First-principles data

Compound & Space group & Case & observed & Method & Remark & Result \\
\hline
BaFe2PAs & I4mm & - & - & DFT-PBEsol & - & density of electronic states g(E) within roughly 0.4 eV on either side of the Fermi level 0.708 states/eV per atom \\
WB4 & Immm & under +1.5% of biaxial strain in the (001) plane & - & optB88-vdW & - & density of electronic states g(E) within roughly 0.4 eV on either side of the Fermi level 0.115 states/eV per atom \\
Si4C3Ge & Amm2 & - & - & MS2 & - & density of electronic states g(E) within roughly 0.4 eV on either side of the Fermi level 0.095 states/eV per atom \\
PtSSe & P3m1 & neutral v_Pt (site 3 of 4), 36 atoms per supercell & - & GFN1-xTB (tight binding) & - & density of electronic states g(E) within roughly 0.4 eV on either side of the Fermi level 0.380 states/eV per atom \\
ordered TaW0.5Mo0.5P2 & Amm2 & neutral v_P (next to 1 Mo, 4 Ta and 1 W), 24 atoms per supercell & - & DFT-PBE & - & density of electronic states g(E) within roughly 0.4 eV on either side of the Fermi level 0.453 states/eV per atom \\
In & Im-3m & - & - & DFT-PBEsol & - & density of electronic states g(E) within roughly 0.4 eV on either side of the Fermi level 0.455 states/eV per atom \\
CoNi3Pd4 & R-3m & - & - & DFT-PBEsol & - & density of electronic states g(E) within roughly 0.4 eV on either side of the Fermi level 1.407 states/eV per atom; electron spin polarization in an energy window around E_F -64.86 %; largest on-site spin moment 1.976 μ_B; energy relative to the composition-weighted average of CoPd and NiPd in their R-3m forms 3.070 meV per atom \\
ordered Ta0.5Nb0.5N & Pmm2 & O_N (next to 4 Nb and 2 Ta), 1 out of 16 & - & DFT-PBEsol & doubtful: the average over energy may be far from the value at the Fermi level itself, and can even change the other way & density of electronic states g(E) within roughly 0.4 eV on either side of the Fermi level 0.083 states/eV per atom \\
VWN2 & P-6m2 & O substituting for N, 25% O & - & WC & - & density of electronic states g(E) within roughly 0.4 eV on either side of the Fermi level 0.391 states/eV per atom \\
Sr8GaHg7 & I4/mmm & closely spaced impurity pair & - & DFT-r2SCAN & - & density of electronic states g(E) within roughly 0.4 eV on either side of the Fermi level 0.634 states/eV per atom; pair association energy (negative favors association) 0.002 eV \\
PdTeSe & P3m1 & P substituting for Se, 25% P & - & RPBE & - & density of electronic states g(E) within roughly 0.4 eV on either side of the Fermi level 0.392 states/eV per atom \\
RuIr3O8 & Cmmm & Nb_Ir (site 1 of 2), 1 out of 6 & - & DFT-r2SCAN & - & density of electronic states g(E) within roughly 0.4 eV on either side of the Fermi level 0.418 states/eV per atom \\
Ru2HgSi & P4/mmm & neutral Ru_Si, 32 atoms per supercell & - & DFT-PBE & doubtful & density of electronic states g(E) within roughly 0.4 eV on either side of the Fermi level 0.990 states/eV per atom \\
NaCl-type SnAs & - & Ge_As, 1 out of 16 & - & WC & - & density of electronic states g(E) within roughly 0.4 eV on either side of the Fermi level 0.396 states/eV per atom \\
β-Co & - & - & Co (cubic close-packed (fcc), nanocrystalline, Fm-3m): ordered moment = 1.8 μB (film, 21.6 nm, for Co, 300 K, SQUID magnetometry) & WC & - & density of electronic states g(E) within roughly 0.4 eV on either side of the Fermi level 1.135 states/eV per atom; electron spin polarization in an energy window around E_F -60.83 %; largest on-site spin moment 1.689 μ_B \\
Nb2WMoS8 & Pmm2 & neutral Mo-on-S antisite (site 2 of 4), 24-atom cell & - & r²SCAN+rVV10 & - & density of electronic states g(E) within roughly 0.4 eV on either side of the Fermi level 0.445 states/eV per atom \\